First-principles data

Compound & Space group & System & measured & Functional & Remark & Formation energy from the elements [eV per atom] \\
\hline
monoclinic VSn$_{3}$S$_{8}$ & P2/m, No. 10 & - & - & PBE+D3(BJ) & - & -0.57 \\
Ag2Cl3 & R-3c & - & - & DFT (PBEsol) & doubtful: it includes the strain energy of another functional's geometry & -0.41 \\
orthorhombic ZrMoSiGe & Pmmm, No. 47 & - & - & DFT (PBEsol) & doubtful: it relaxed to a cell whose proportions differ from the given one's by over 8% & -0.29 \\
Ge3N4 & I-43d & - & Ge3N4 (phase not stated): formation enthalpy -15.1 kcal/mol (298 K) & RPBE & doubtful: it includes the strain energy of another functional's geometry & 0.21 \\
cubic ordered Cu$_{2}$Sn$_{0.5}$Si$_{0.5}$O$_{4}$ & F$\bar{4}$3m, No. 216 & - & - & SevenNet-l3i5 (machine-learned potential) & - & -1.06 \\
tetragonal TiWO$_{5}$ & I4mm, No. 107 & - & - & r²SCAN+rVV10 & doubtful: it includes the strain energy of another functional's geometry & -2.57 \\
Sb2Se3 & C2/m & - & Sb2Se3 (orthorhombic, Pnma): formation enthalpy -127.6 kJ/mol (298 K) & DFT (r2SCAN) & doubtful: it includes the strain energy of another functional's geometry & -0.23 \\
monoclinic ordered Ge$_{1.5}$Sn$_{1.5}$N$_{4}$ & Pm, No. 6 & - & - & PET-OMat-S (machine-learned potential) & - & 0.13 \\
gamma-HAlO$_{2}$ & Cmc2$_{1}$, No. 36 & - & formation enthalpy -995.3 kJ/mol, or -2.579 eV/atom (powder, high-temperature oxide-melt calorimetry) & MACE-MPA-0+D3(BJ) (machine-learned potential) & - & -2.53 \\
rhombohedral ScAlGa$_{2}$O$_{6}$ & R3, No. 146 & - & - & DFT (PBEsol) & - & -2.62 \\
monoclinic Li$_{2}$MoCo$_{3}$O$_{8}$ & Cc, No. 9 & - & - & PBE+U & - & -1.74 \\
tetragonal La$_{2}$Sc$_{2}$PbSi & I4mm, No. 107 & - & - & DFT (PBEsol) & - & -0.57 \\
tetragonal sodium calcium orthosilicate (Na$_{2}$CaSiO$_{4}$) & I$\bar{4}$2m, No. 121 & - & - & DFT (PBEsol) & - & -2.49 \\
6H-germanium carbide & - & initial space group P63mc & - & PBE+D3(BJ) & - & 0.34 \\
tetragonal Mg$_{2}$PtZn & P4/mmm, No. 123 & - & - & DFT (PBEsol) & - & -0.47 \\
trigonal Pb$_{6}$C$_{5}$Ge & P31m, No. 157 & - & - & DFT (LDA) & - & 1.39 \\
orthorhombic mercury indium selenide (HgIn$_{2}$Se$_{4}$) & Aem2, No. 39 & - & - & MACE-MPA-0 (machine-learned potential) & - & -0.47 \\
trigonal Zn$_{6}$SSe$_{2}$Te$_{3}$ & P3m1, No. 156 & - & - & DFT (r2SCAN) & - & -0.68 \\
hexagonal cobalt ditelluride (CoTe$_{2}$) & P6$_{3}$/mmc, No. 194 & - & CoTe2 (Pnnm): formation enthalpy -19.5 kcal/mol (measured at 603-723 K, corrected to 298 K with estimated heat capacity change, emf cell) & MACE-MPA-0 (machine-learned potential) & doubtful: it includes the strain energy of another functional's geometry & -0.07 \\
cubic GdRu$_{4}$P$_{12}$ & Im$\bar{3}$, No. 204 & - & - & PBE+U & - & -0.66 \\
trigonal GaB$_{5}$P$_{3}$As$_{3}$ & P3m1, No. 156 & - & - & DFT (r2SCAN) & - & -0.15 \\
cubic HgSe$_{2}$ & Pa$\bar{3}$, No. 205 & - & - & rSCAN & doubtful: it includes the strain energy of another functional's geometry & -0.09 \\
rhombohedral PtPdSi$_{4}$ & R$\bar{3}$m, No. 166 & - & - & DFT (PBE) & - & -0.13 \\
monoclinic RhCu$_{3}$Al$_{8}$ & C2, No. 5 & - & - & DFT (PBE) & doubtful: it includes the strain energy of another functional's geometry & -0.30 \\